1. monoclinic AgAl5 (space group No. 10): PET-OMat-S (machine-learned potential) G_Hill 20.10 GPa, E_Hill 55.69 GPa
2. alpha-quartz silicon dioxide(0001) slab (space group No. 154), thickness t = 12.7 Å: PBEsol+D3(BJ) (remark: doubtful: it includes the strain energy of another functional's geometry) γ_surf 2.52 J m⁻² [experiment: SiO2 (quartz, P3121): mean surface energy = 0.78 J/m² (powder)]
3. matlockite (PbFCl) (space group P4/nmm): hybrid DFT (HSE06) calculated smallest valence-to-conduction band gap at the same k-point 4.628 eV [experiment: optical gap = 4.59 eV (single crystal, transmission edge)]
4. orthorhombic Mg4ZnO5(001) slab (space group No. 71), thickness t = 14.8 Å: MACE-MPA-0 (machine-learned potential) γ_surf 1.98 J m⁻²